DFT results

r2SCAN predicts that lanthanum copper oxide (LaCu<sub>2</sub>O<sub>4</sub>) (space group C2/c) (remark: the magnetic order is undecided) has a maximum local moment m<sub>max</sub> of 0.56 Bohr magnetons, a spontaneous magnetization of 0.00 T and a FM stabilisation energy against the most favourable competing order of -1 meV per magnetic atom.
r2SCAN gives strontium scandium oxide (SrScO) (space group P2/m) a maximum local moment m<sub>max</sub> of 0.21 Bohr magnetons, a spontaneous magnetization of 0.03 T and an abs(P(E<sub>F</sub>)) of 8 %.
r2SCAN gives magnesium iron phosphide (MgFe<sub>4</sub>P<sub>2</sub>) (space group Pnnm) a maximum local moment m<sub>max</sub> of 2.23 Bohr magnetons, a spontaneous magnetization of 0.00 T, an abs(P(E<sub>F</sub>)) of 0.00 % and a FM stabilisation energy against the most favourable competing order of -26 meV per magnetic atom.
r2SCAN predicts that SrMo2O6 (space group Pnma) has a maximum local moment m<sub>max</sub> of 0.47 Bohr magnetons, a spontaneous magnetization of 0.00 T, an abs(P(E<sub>F</sub>)) of 0.00 % and a FM stabilisation energy against the most favourable competing order of -9 meV per magnetic atom.
r2SCAN+U gives copper tantalum fluoride (Cu<sub>9</sub>Ta<sub>10</sub>F<sub>60</sub>) (space group P-1) (remark: the magnetic order is undecided) a maximum local moment m<sub>max</sub> of 0.44 Bohr magnetons, an abs(P(E<sub>F</sub>)) of 100 % and a FM stabilisation energy against the most favourable competing order of 0.0 meV per magnetic atom.
r2SCAN+U+rVV10 predicts that bismuth iron oxide (Bi<sub>2</sub>Fe<sub>2</sub>O<sub>5</sub>) (space group P-3) has a maximum local moment m<sub>max</sub> of 4.00 Bohr magnetons, a spontaneous magnetization of 0.00 T, an abs(P(E<sub>F</sub>)) of 1 % and a FM stabilisation energy against the most favourable competing order of -178 meV per magnetic atom.
r2SCAN+U+rVV10 gives Fe<sub>5</sub>Te<sub>2</sub>I<sub>8</sub> (space group Cm) a maximum local moment m<sub>max</sub> of 3.65 Bohr magnetons, a spontaneous magnetization of 0.00 T and a FM stabilisation energy against the most favourable competing order of -82 meV per magnetic atom.
r2SCAN predicts that barium magnesium iridium oxide (Ba<sub>2</sub>MgIrO<sub>6</sub>) (space group Fm-3m) has a maximum local moment m<sub>max</sub> of 1.10 Bohr magnetons, a spontaneous magnetization of 0.00 T and a FM stabilisation energy against the most favourable competing order of -66 meV per magnetic atom.
When ScCo2Sn (Fm-3m) is measured, the saturation moment per atom is 0.255 μB (at 4.2 or 5 K). When ScCo2Sn (Fm-3m) is measured, the ordered moment is 0.55 μB (for Co, magnetization at 5 K). r2SCAN predicts that the Sc-Co-Sn compound ScCo<sub>2</sub>Sn (space group P4/mmm) has a maximum local moment m<sub>max</sub> of 1.30 Bohr magnetons, a spontaneous magnetization of 0.00 T, an abs(P(E<sub>F</sub>)) of 0.00 % and a FM stabilisation energy against the most favourable competing order of -41 meV per magnetic atom.
HSE06 predicts that barium tantalum rhenium oxide (Ba<sub>3</sub>Ta<sub>4</sub>ReO<sub>15</sub>) (space group P4/mbm) (remark: the magnetic order is undecided) has a maximum local moment m<sub>max</sub> of 1.28 Bohr magnetons, a spontaneous magnetization of 0.00 T and a FM stabilisation energy against the most favourable competing order of 1 meV per magnetic atom.
r2SCAN+rVV10 predicts that cobalt tin arsenide (Co<sub>3</sub>Sn<sub>3</sub>As<sub>4</sub>) (space group C2) has a maximum local moment m<sub>max</sub> of 0.92 Bohr magnetons, a spontaneous magnetization of 0.05 T, an abs(P(E<sub>F</sub>)) of 6 % and a FM stabilisation energy against the most favourable competing order of 34 meV per magnetic atom.
r2SCAN+U+rVV10 predicts that CuSi<sub>2</sub>O<sub>5</sub> (space group C2/m) (remark: the magnetic order is undecided) has a maximum local moment m<sub>max</sub> of 0.72 Bohr magnetons, a spontaneous magnetization of 0.10 T and a FM stabilisation energy against the most favourable competing order of 0.0 meV per magnetic atom.
r2SCAN+U gives NiTiSiO5 (space group C2/m) a maximum local moment m<sub>max</sub> of 1.70 Bohr magnetons, a spontaneous magnetization of 0.00 T and a FM stabilisation energy against the most favourable competing order of -2 meV per magnetic atom.
In experiments on Mn3O4 (I41/amd), the ordered moment is 4.65 μB (for Mn, the largest, on the Mn²⁺ site, at 4.2 K, by neutron diffraction). In experiments on Mn3O4 (body-centred tetragonal, I41/amd), the saturation magnetisation is 0.274 T (0 K). r2SCAN+U gives Mn<sub>3</sub>O<sub>4</sub> (trimanganese tetraoxide) (space group Pbcm) a maximum local moment m<sub>max</sub> of 4.21 Bohr magnetons, a spontaneous magnetization of 0.00 T and a FM stabilisation energy against the most favourable competing order of -30 meV per magnetic atom.
HSE06 gives lanthanum silver oxide (La<sub>2</sub>AgO<sub>4</sub>) (space group I4/mmm) a maximum local moment m<sub>max</sub> of 0.06 Bohr magnetons and a spontaneous magnetization of 0.01 T.
r2SCAN gives zirconium ruthenium oxide (ZrRuO<sub>4</sub>) (space group Pca2<sub>1</sub>) a maximum local moment m<sub>max</sub> of 0.97 Bohr magnetons, a spontaneous magnetization of 0.00 T and an abs(P(E<sub>F</sub>)) of 0.00 %.
r2SCAN+U predicts that CaCu<sub>3</sub>TiTc<sub>3</sub>O<sub>12</sub> (space group R-3) (remark: the magnetic order is undecided) has a maximum local moment m<sub>max</sub> of 1.57 Bohr magnetons, a spontaneous magnetization of 0.00 T and a FM stabilisation energy against the most favourable competing order of -121.2 meV per magnetic atom.
r2SCAN+U gives copper tungsten oxide (Cu<sub>3</sub>WO<sub>5</sub>) (space group Pm) a maximum local moment m<sub>max</sub> of 0.58 Bohr magnetons, a spontaneous magnetization of 0.00 T and a FM stabilisation energy against the most favourable competing order of -16 meV per magnetic atom.
r2SCAN predicts that VPd5S (space group P4/mmm) has a maximum local moment m<sub>max</sub> of 1.86 Bohr magnetons, a spontaneous magnetization of 0.00 T, an abs(P(E<sub>F</sub>)) of 0.00 % and a FM stabilisation energy against the most favourable competing order of -18 meV per magnetic atom.
r2SCANh predicts that Ag2RhCO2F6 (space group P-1) has a maximum local moment m<sub>max</sub> of 0.57 Bohr magnetons, a spontaneous magnetization of 0.00 T and a FM stabilisation energy against the most favourable competing order of -1 meV per magnetic atom.
r2SCAN+U gives orthorhombic CoGaNbO₆ (space group Pnc2) a maximum local moment m<sub>max</sub> of 0.39 Bohr magnetons, a spontaneous magnetization of 0.13 T, an abs(P(E<sub>F</sub>)) of 100 % and a FM stabilisation energy against the most favourable competing order of 59.2 meV per magnetic atom.
r2SCAN predicts that Cr6CN3 (space group R3) has a maximum local moment m<sub>max</sub> of 1.83 Bohr magnetons, a spontaneous magnetization of 0.00 T, an abs(P(E<sub>F</sub>)) of 0.00 % and a FM stabilisation energy against the most favourable competing order of -147 meV per magnetic atom.
r2SCAN+U+rVV10 gives cobalt tin oxide (CoSnO<sub>4</sub>) (space group Pbcn) a maximum local moment m<sub>max</sub> of 0.97 Bohr magnetons, a spontaneous magnetization of 0.00 T and a FM stabilisation energy against the most favourable competing order of -12 meV per magnetic atom.
r2SCAN predicts that titanium vanadium nitride (TiVN<sub>2</sub>) (space group P6<sub>3</sub>/mmc) has a maximum local moment m<sub>max</sub> of 0.84 Bohr magnetons, a spontaneous magnetization of 0.00 T, an abs(P(E<sub>F</sub>)) of 0.00 % and a FM stabilisation energy against the most favourable competing order of -32 meV per magnetic atom.
r2SCAN predicts that the Fe-Pd-Pt compound FePdPt (space group P3m1) (remark: the magnetic order is undecided) has a maximum local moment m<sub>max</sub> of 3.28 Bohr magnetons, a spontaneous magnetization of 0.00 T, an abs(P(E<sub>F</sub>)) of 0.00 % and a FM stabilisation energy against the most favourable competing order of -2 meV per magnetic atom.
r2SCAN+rVV10 predicts that iron aluminum antimonide (Fe<sub>2</sub>AlSb) (space group P2<sub>1</sub>) has a maximum local moment m<sub>max</sub> of 2.32 Bohr magnetons, a spontaneous magnetization of 0.00 T, an abs(P(E<sub>F</sub>)) of 0.00 % and a FM stabilisation energy against the most favourable competing order of -36 meV per magnetic atom.
r2SCAN+rVV10 predicts that bismuth ruthenium oxide (BiRuO<sub>5</sub>) (space group P-1) has a maximum local moment m<sub>max</sub> of 0.44 Bohr magnetons, a spontaneous magnetization of 0.00 T and a FM stabilisation energy against the most favourable competing order of -9 meV per magnetic atom.
In the lab, CaMnO3 (Pnma) shows an ordered moment of 2.6 μB (perovskite, for Mn, neutron diffraction). r2SCAN+U predicts that perovskite calcium manganate (space group Pnma) has a maximum local moment m<sub>max</sub> of 2.53 Bohr magnetons, a spontaneous magnetization of 0.00 T and a FM stabilisation energy against the most favourable competing order of -20 meV per magnetic atom.
r2SCAN+U gives MoAsO<sub>4</sub> (space group Cc) (remark: the magnetic order is undecided) a maximum local moment m<sub>max</sub> of 0.52 Bohr magnetons, a spontaneous magnetization of 0.15 T and a FM stabilisation energy against the most favourable competing order of 0.0 meV per magnetic atom.
r2SCAN+U predicts that Mn4PtAl2B4O12 (space group I-42m) has a maximum local moment m<sub>max</sub> of 4.04 Bohr magnetons, a spontaneous magnetization of 0.00 T and a FM stabilisation energy against the most favourable competing order of -40 meV per magnetic atom.
r2SCAN predicts that strontium cobalt nitride (Sr<sub>4</sub>CoN<sub>3</sub>) (space group P4<sub>2</sub>/mmc) (remark: the magnetic order is undecided) has a maximum local moment m<sub>max</sub> of 2.01 Bohr magnetons, a spontaneous magnetization of 0.19 T and an abs(P(E<sub>F</sub>)) of 24 %.
r2SCAN predicts that the Ba-La-Ag compound Ba<sub>2</sub>LaAg<sub>2</sub> (space group R-3) has a maximum local moment m<sub>max</sub> of 0.08 Bohr magnetons, a spontaneous magnetization of 0.02 T and an abs(P(E<sub>F</sub>)) of 2 %.